crystal & symmetry & method & remark & aggregate compressional wave velocity VP [km s⁻¹] & transverse acoustic velocity vT in polycrystalline form [km s⁻¹] & Debye temperature from elastic wave velocities [K] & experimental value \\
\hline
cuprite-type Ag2O & - & DFT (PBE) & doubtful & 3.219 & 0.385 & 49.54 & Debye temperature 90 K \\
zincblende HgSe & F-43m & DFT (PBEsol) & doubtful & 2.913 & 1.231 & 134.9 & Debye temperature 151 K (zincblende, from elastic constants, low-temperature limit) \\
S1 Se3 Sr4 & Pm-3m & DFT (PBEsol) & - & 4.455 & 2.624 & 281.5 & - \\
Si & - & DFT-LDA & - & 8.786 & 5.206 & 633.6 & longitudinal speed of sound 8.43 km/s, transverse speed of sound 5.5 km/s, Debye temperature 658 K (diamond, below 4 K) \\
InGa3Sb4 & P-43m & WC & - & 3.901 & 2.164 & 229.3 & - \\
Co1 Mn1 V2 & P4/mmm & DFT (PBEsol) & - & 6.803 & 3.447 & 508.0 & - \\
C1 Ge4 Si4 Sn1 & Cm & PET-OMAD-S (machine-learned potential) & - & 5.619 & 3.152 & 388.1 & - \\
Mg1 O1 & - & DFT (r2SCAN) & - & 9.813 & 6.125 & 955.7 & longitudinal speed of sound 9.32 km/s (293 K), transverse speed of sound 6.05 km/s (Voigt-Reuss-Hill average of measured elastic constants), Debye temperature 942 K (periclase, 298 K, from elastic constants, from room-temperature elastic data) \\
Si1 Sn1 & F-43m & rev-vdW-DF2 & - & 4.873 & 2.909 & 315.1 & - \\
D03 Fe3Ni & - & DFT (r2SCAN) & - & 6.140 & 3.340 & 490.3 & - \\
S2 Sn1 & Fd-3m & DFT (r2SCAN) & - & 4.451 & 2.639 & 303.0 & - \\
In1 P1 & - & PBE+D4 & - & 4.756 & 2.568 & 289.8 & longitudinal speed of sound 5.13 km/s (zincblende, 300 K), transverse speed of sound 3.1 km/s (zincblende, 300 K), Debye temperature 321 K (zincblende, 0 K) \\